GdNiAl4Ge2 (R-3m): theory against experiment

Net moment
- calculated, r²SCAN: 0 μB/atom
- calculated, optPBE-vdW: 0.868 μB/atom
- calculated, PBEsol: 0.871 μB/atom
- lab: 0.8375 μB (saturation moment per atom, single crystal, in a saturating field, 1.8 K, magnetisation at 7 T)

Lattice constant a
- calculated, PBEsol: 4.066 Å
- lab: 4.099 Å (295 K, powder XRD)

Lattice constant c
- calculated, PBEsol: 30.73 Å
- lab: 30.973 Å (polycrystal, Guinier powder X-ray diffraction)
- lab: 30.978 Å (295 K, powder XRD)